DFT results

BaSrNb2O6 [Fm-3m], at 2.5 GPa
functional: DFT (PBEsol)
remark: without LO-TO splitting
ω_max(Γ): 756 cm^-1

Cs2MgGeCl6 [#225]
functional: DFT (PBEsol)
εs: 16.8

BeCd2Te3 [#156], in the unit cell of BeZn2Te3
functional: HSE06 hybrid DFT
calculated energy band gap: 2.25 eV

YLu3Sb2S2 [Cm]
functional: r2SCAN meta-GGA
⟨d⟩ from the S site to its 6 NNs: 2.790 Å

CdZn4Se5 [#160], biaxially strained by -1.5% in the (0001) plane
functional: HSE06 hybrid DFT
mean atomic volume: 23.8 A^3/atom

AgPdAl2 [Fm-3m]
functional: AM05
heat of formation: -0.48 eV per atom

MgYInCu [#216]
functional: TM
heat of formation: -0.26 eV per atom

IrAgCuAl [#216], in the unit cell of IrPdCuAl
functional: r2SCAN meta-GGA
near-Fermi-level density of states (DOS, window half-width ≈ 0.2 eV): 0.325 states/eV per atom
average vF: 8.021 10⁵ m/s

SrZn2Ag3 [#191]
functional: DFT (PBEsol)
lowest q = 0 optical phonon frequency ν_opt (minus sign if imaginary): 57.82 cm^-1
ρph(300 K) in the ab plane: 11.71 μΩ·cm
phonon-induced electrical resistivity in the c direction at 300 K: 6.193 μΩ·cm
λe-ph: 0.308
conduction-electron mean free path at 300 K: 14.01 nm

InGa2B2As5 [R3m], on the lattice of InGa2B2P5
functional: r2SCAN meta-GGA
average distance from each atom to its closest neighbor: 2.169 Å
average As-site bond length (first coordination sphere): 2.204 Å

MgRhCuIn [#47]
functional: HSE06 hybrid DFT
lowest q = 0 optical phonon frequency ν_opt (minus sign if imaginary): 57.46 cm^-1

LaEuPo2 [#123], applied [001]–[100] shear of +2.25%
functional: PBEsol+SOC
calculated energy band gap: 0.00 eV

W3MoS3Se5 [#156], biaxially strained by -1% in the (0001) plane
functional: HSE06+D3(BJ)
calculated energy band gap: 1.20 eV

YSc3Ga2N6 [P2/m], on the lattice of YSc3In2N6
functional: HSE06 hybrid DFT
calculated direct gap Eg,dir: 1.475 eV

magnesium niobate (MgNb2O6) [#12]
functional: HISS+SOC
calculated energy band gap: 6.46 eV
experiment: MgNb2O6 (Pbcn): optical gap = 4.2 eV (single crystal, 15 K, optical absorption edge)

RbIn4I5 [#87]
functional: r2SCAN meta-GGA
direction-averaged hole mass mh (harmonic mean): 0.527 m_0

AlBNP [#25], biaxially strained by -1% in the (010) plane
functional: CHGNet 0.3.0 (machine-learned potential)
remark: doubtful: it relaxed to a cell whose proportions differ from the given one's by over 8%
strain energy: 1.332 meV per atom
avg. in-plane stress (+ = tension): -1.379 GPa

Y4Zr2CN5 [#12]
functional: DFT (PBEsol)
near-Fermi-level density of states (DOS, window half-width ≈ 0.4 eV): 0.167 states/eV per atom
polycrystalline shear modulus in the Voigt-Reuss-Hill approximation: 139.0 GPa
Hill-averaged Young's modulus: 335.6 GPa
maximum zone-centre phonon frequency ω_max of the modelled cell: 586.8 cm^-1
enthalpy of mixing ΔH_mix from the P-3m1 end members Y2ZrN3 and Y2ZrC3: 9.310 meV per atom
Poisson's ratio (Voigt–Reuss–Hill average): 0.207

Ge2SO3 [#4]
functional: r2SCAN meta-GGA
εs: 6.4

ScPt2Ga [P63/mmc]
functional: PET-OMat-S (machine-learned potential)
mean atomic volume: 17.5 A^3/atom

2H-tungsten ditelluride [#194], biaxially strained by +1.6% in the (0001) plane
functional: rVV10
strain energy: 5.758 meV per atom
avg. in-plane stress (+ = tension): 2.118 GPa

Cs2ZnSnTe4 [#121]
functional: HSE06 hybrid DFT
calculated energy band gap: 1.70 eV

V2In [#139], +1.5% uniaxial strain parallel to [001]
functional: optB88-vdW
mean atomic volume: 16.2 A^3/atom

Mg3In2Se6 [R3]
functional: r2SCAN meta-GGA
orientationally averaged electronic relative permittivity εr,∞: 5.247
zero-frequency electronic refractive index (directional average): 2.291

enargite Cu3AsS4
functional: MACE-MPA-0 (machine-learned potential)
lowest q = 0 optical phonon frequency ν_opt (minus sign if imaginary): 57.40 cm^-1

MgCd2S3 [#156], biaxially strained by +3.6% in the (0001) plane
functional: HSE06@PBE
calculated direct gap Eg,dir: 2.332 eV

In7P6Sb [#160], applied [1-100]–[11-20] shear of +1.5%
functional: r2SCAN meta-GGA
remark: without LO-TO splitting
ω_max(Γ): 329 cm^-1

Sr2InNbO6 [#225]
functional: HSE06 hybrid DFT
calculated direct gap Eg,dir: 5.263 eV

ScZrTi2P2 [I4mm]
functional: r²SCAN-L
mean atomic volume: 16.5 A^3/atom

W2ZrTiN4 [#156]
functional: r2SCAN meta-GGA
heat of formation: -0.93 eV per atom

ZrTaAlC [P63mc], on the lattice of TiTaAlC
functional: DFT (PBEsol)
near-Fermi-level density of states (DOS, window half-width ≈ 0.2 eV): 0.287 states/eV per atom

NbTaV [#74]
functional: r2SCAN meta-GGA
d_max from Nb to its first coordination shell: 3.264 Å